crystal  space group  case  functional  result  expt.
orthorhombic CoFeB  Ima2, no. 46  (001) biaxial strain, ε = +1.6%  GGA-PBE  net magnetization 1.00 Bohr magnetons per atom  -
hexagonal Ga2SeS  P63mc, no. 186  (0001) biaxial strain, ε = -1.5%  PET-MAD-S 1.6+D3(BJ) (machine-learned potential)  elastic strain energy 4.539 meV/atom; average in-plane stress (tensile positive) -2.185 GPa  -
cubic Sb  Fm-3m, no. 225  -  r2SCAN+rVV10  density of electronic states g(E) within roughly 0.2 eV on either side of the Fermi level 0.674 states/eV per atom; average electron speed at the Fermi level 14.35 10⁵ m/s  -
3R β-In2Se3  -  -  DFT-LDA  atomic volume 24.0 Å³ per atom  volume 27.85 Å³/atom (diffraction)
trigonal ZnMn3Te4  P-3m1, no. 164  -  GGA-PBE  atomic volume 23.1 Å³ per atom  -
InSb  -  -  PET-OMAD-S (machine-learned potential)  atomic volume 34.6 Å³ per atom  volume 34.12 Å³/atom (diffraction)
wurtzite ZnTe  P63mc, no. 186  -  GW (G₀W₀@PBE)  calculated band gap 2.34 eV  ZnTe (P63mc): band gap 2.3 eV (nanostructure, micro-photoluminescence of single nanowires at room temperature)
monoclinic CsSrBr3  Cm, no. 8  -  WC  effective mass of electrons 0.36 m0  -
Mn3ZnN  Pm-3m  -  GGA-PBEsol  density of electronic states g(E) within roughly 0.2 eV on either side of the Fermi level 0.789 states/eV per atom; electron spin polarization in an energy window around E_F -16.52 %; largest on-site spin moment 1.295 μ_B  ordered moment 1 μB (cubic, for Mn, 4.2 K, Mn II site)
trigonal Cu2InGaO4  P-3m1, no. 164  +1% uniaxial strain parallel to [0001]  GGA-PBEsol  unit-cell edge length a 3.125 angstrom; cell length c 11.66 angstrom; density 6.325 g/cm³; average nearest-neighbor distance 1.909 angstrom; distance from indium to the closest atom in its first coordination shell 2.150 angstrom; longest In bond length in the first coordination shell 2.150 angstrom  -
rhombohedral SrBi2TiO6  R32, no. 155  -  r²SCAN  formation energy from the elements -2.05 eV per atom  -
CsSbP2O8  P-3  +1.6% uniaxial strain along [0001]  MACE-MPA-0 (machine-learned potential)  atomic volume 16.5 Å³ per atom  unstrained CsSbP2O8 (P-3): volume 15.50 Å³/atom (293 K, diffraction)
cubic Mo6PbSn  Pm-3, no. 200  -  GGA-PBE  atomic volume 17.1 Å³ per atom  -
ZrSiC2  R3m  +1.6% uniaxial strain along [0001], other dimensions held  HSE06@PBE  calculated direct band gap 1.789 eV  -
trigonal Li4Ga4SSe7  P3m1, no. 156  -  r2SCAN+D3(BJ)  density 4.073 g/cm³; average nearest-neighbor distance 2.418 angstrom; unit-cell edge length a 3.999 angstrom; cell length c 26.24 angstrom; mean distance d_avg of the 4 nearest atoms from the Li site 2.445 angstrom  -
WMo3Te8  Imm2  +1.2% uniaxial strain along [001]  rev-vdW-DF2  atomic volume 25.6 Å³ per atom  -